Calculated properties

Ti4 V1 (#87) by DFT (PBEsol) => DOS within ~0.4 eV of E<sub>F</sub> 1.878 states/eV per atom
Fe1 Hf2 Ir1 (#225) by DFT (PBEsol) => average volume per atom 16.1 Å³ per atom
Al1 Mo4 N2 Ru1 (#187), (1,1) superlattice by DFT (PBEsol) => DOS within ~0.4 eV of E<sub>F</sub> 0.672 states/eV per atom
Cu3 In1 (#139) by r2SCAN meta-GGA => D<sub>calc</sub> 9.177 g/cc, average nearest-neighbor distance 2.680 angstrom, unit-cell parameter a 3.850 angstrom, lattice parameter c 7.457 angstrom, mean nearest-neighbour (NN) distance of indium for a coordination number of 12 2.694 angstrom
Ba1 Co1 P2 Rh1 (#119) by PET-OMat-S (machine-learned potential) => formation energy per atom -0.89 eV/atom
Mg1 Pb1 Sn1 Te3 (#156) by rMS-RPBEl (remark: doubtful: it includes the strain energy of another functional's geometry) => formation energy per atom -0.47 eV/atom
In2 O1, 2D form, bilayer, 180° twist, In on top of In by HSE06 hybrid DFT => calculated bandgap 0.00 eV
C1 Cr1 Sn1 V1 (#164) by DFT (PBEsol) => average volume per atom 12.8 Å³ per atom
post-perovskite CaIrO<sub>3</sub> by SevenNet-l3i5 (machine-learned potential) => formation energy per atom -1.67 eV/atom
Co1 Mn1 Pt2 (#123) by PET-OMat-S (machine-learned potential) (remark: not the ground state) => formation energy per atom -0.25 eV/atom
Ca2VO3 (P-3m1) by MACE-MPA-0 (machine-learned potential) (remark: not the ground state) => K<sub>0</sub> 124 GPa
ordered Mo<sub>0.5</sub>W<sub>0.5</sub>Ge<sub>2</sub> (#65), (1,1) superlattice by HSE06 hybrid DFT => calculated bandgap 0.00 eV
Ir5 Ta3 Ti3 W1 (#65), (2,2) superlattice by r2SCAN+SOC (remark: doubtful: it includes the strain energy of another functional's geometry) => formation energy per atom -0.64 eV/atom
Fe2 Si1 V1 (#216) by DFT (PBEsol) (remark: doubtful) => average volume per atom 11.3 Å³ per atom; vs experiment: Fe2 Si1 V1 (Fm-3m): volume 11.15 Å³/atom (diffraction)
Al1 Bi2 Ga1 Sn1 (#123), (2,2) superlattice by MS-PBEl => R(589 nm) 82.23 %, index of refraction at 589 nm 1.904, k at 589 nm 5.868, index of refraction at 193 nm 0.349, k at 193 nm 2.083
ordered ZnSn<sub>0.5</sub>Ge<sub>0.5</sub>As<sub>2</sub> (#82), (1,1) superlattice by SCAN+rVV10 (remark: doubtful: a label or description may not fit the structure that was computed) => calculated bandgap 0.23 eV
Ga1 In1 S1 Se2, 2D form, double layer, interlayer rotation 180°, Se at the Ga top site by LAK (remark: doubtful: the k-mesh, or the interpolation on it, may be too coarse) => work function Φ 3.70 eV
Y3PAs2 (I4/mmm) by DFT-LDA => DOS within ~0.4 eV of E<sub>F</sub> 0.127 states/eV per atom
SbNbO4 (Cmc21) by DFT (PBEsol) => formation energy per atom -2.19 eV/atom
Ca1 Ge1 Mg1 N4 Si1 (#1), (2,2) superlattice by WC => m<sub>e</sub>* 0.31 m_0
Sc2 Se3, 2D form, bilayer, parallel stacking, Se over Se by rev-vdW-DF2 => interlayer binding energy of the bilayer 0.204 J/m^2
Nb1 Pt1 Se3 Te1 (#156) by WC => DOS within ~0.4 eV of E<sub>F</sub> 0.380 states/eV per atom
Ti4GeC2P (P-6m2) by r2SCAN meta-GGA => unit-cell parameter a 3.144 angstrom, lattice parameter c 12.15 angstrom, D<sub>calc</sub> 5.094 g/cc, average nearest-neighbor distance 2.264 angstrom, mean nearest-neighbour (NN) distance of carbon for a coordination number of 6 2.152 angstrom
ordered Hf<sub>1.5</sub>Ti<sub>1.5</sub>Au (#47), (1,1) superlattice by WC (remark: doubtful: it includes the strain energy of another functional's geometry) => formation energy per atom -0.26 eV/atom